MgPd5Hg2 [No. 139]; DFT (r2SCAN); ΔHf: -0.4 eV atom⁻¹
ordered Ta0.5Nb0.5As [No. 44], +2.4% biaxial (001) strain at constant perpendicular cell length; vdW-DF2; energy relative to the unstrained structure: 21.26 meV/atom; mean in-plane normal stress in the tension-positive convention: 7.167 GPa
C11H6ClO3P [No. 2]; rVV10; mean atomic volume: 11 Å3/atom [observed: volume = 11.48 Å³/atom (143 K, diffraction)]
ZrSn2PtSe8 [No. 10], at 4 GPa; rev-vdW-DF2; calculated energy band gap: 0.0 eV